Q: What does GGA-PBEsol give for Al2Ga2Sb3Bi (Pmm2, #25)?
A: The average bond length from Al to its 4 closest atoms is 2.685 Å.

Q: What does GGA-PBEsol give for a Fe2Ni3(10-11) slab (R-3m, #166) (t_film = 8.5 Å)?
A: The D(E) averaged from about 0.2 eV below to about 0.2 eV above E_F is 1.078 states/eV per atom, the spin polarisation in the vicinity of the Fermi level is -65.78 % and the largest local magnetic moment (spin contribution) is 2.790 μ_B.

Q: What does MACE-MPA-0 (machine-learned potential) give for a rock-salt cesium bromide(001) slab (Fm-3m, #225) (t_film = 10.8 Å)?
A: The γ_surf is 0.10 J m-2.

Q: What does GGA-PBEsol give for neutral antisite Cd on the Sn sublattice in MgCdSnSiO6 (R3, #146) (70 atoms per supercell, pure elements as reference)?
A: The defect formation energy is 4.69 eV.

Task: estimate the GGA-PBEsol result for a substitutional In impurity at the Zn site (site 2 of 3) in MgZn3O4 (P3m1, #156) (In doping level: 16.7%).
Answer: lattice constant a 3.281 Å, c-axis length 10.63 Å, ⟨d_NN⟩ (dopant site, 4-fold coordination) 2.191 Å and lattice volume change on a per-atom basis 4.531 %

Task: estimate the GGA-PBEsol result for the (11-20) surface of GaAl2P3 (P3m1) (7.7 Å film).
Answer: ionization potential 5.64 eV

Task: estimate the PBE+D3(BJ) result for Sc3NSe3 (P-62m, #189).
Answer: lattice constant a 6.657 Å and c-axis length 3.559 Å

Q: What does PBE+D3 give for a Hg2ZnSTe2(010) slab (Imm2, #44) (t_film = 8.8 Å)?
A: The ionization potential is 4.62 eV.

Q: What does GGA-PBE give for a sheet of alpha-GeSe (Pnma) (2 layers)?
A: The calculated energy gap is 0.96 eV.
As measured, GeSe (Pnma) has a band gap of 1.26 eV (nanostructure, 4 layers, diffuse reflectance).

Q: What does GGA-PBE give for the (001) surface of Na4SnS4 (P-421c) (10.5 Å film)?
A: The calculated energy gap is 2.06 eV.
In the lab, bulk Na4SnS4 (tetragonal, second modification) shows a band gap of 3.25 eV.

Task: estimate the optB88-vdW result for ZrSnS4 (P2/m, #10).
Answer: volume 23.2 Å3/atom

Task: estimate the LDA result for In substituting for Hf in Hf2TiS6 (P-3m1) (25% In) (remark: doubtful).
Answer: net magnetic moment of the simulation cell (spin only) 0.081 μ_B and largest local magnetic moment (spin contribution) 0.021 μ_B